First-principles data

ordered MoS0.5SeTe0.5 (P3m1), +0.5% biaxial strain in the (0001) plane by GW (G0W0@LDA) (remark: doubtful) -> computed smallest direct gap 1.835 eV
ordered W0.5Mo0.5SSe (P3m1), -1% uniaxial strain along [11-20] by r²SCAN0 -> computed smallest direct gap 2.020 eV [expt.: W0.5Mo0.5SSe (alloy, P63/mmc): optical gap = 1.74 eV (nanostructure, UV-Vis absorbance)]
ordered Ba0.5Sr0.5TiO3 (P4/mmm), +1% uniaxial strain along [001] by GW (G0W0@PBE) -> computed smallest direct gap 3.420 eV [expt.: Ba0.5Sr0.5TiO3 (alloy, Pm-3m): smallest direct gap = 3.96 eV (film, optical transmittance)]
FePdAs2Se2 (P21) by PBE0 -> computed smallest direct gap 1.994 eV
TiPI (P3m1) by HSE06 -> computed smallest direct gap 1.412 eV
t-HfO2 by LDA -> computed smallest direct gap 4.488 eV [expt.: HfO2 (monoclinic, P21/c): smallest direct gap = 5.61 eV (powder, 300 K, diffuse reflectance)]
AlB2N3 (Cc) by HSE06 -> computed smallest direct gap 4.788 eV
Pb2SSe (P4/mmm) by WC -> computed smallest direct gap 0.217 eV [expt.: PbS0.5Se0.5 (alloy, Fm-3m): band gap = 0.33 eV (300 K)]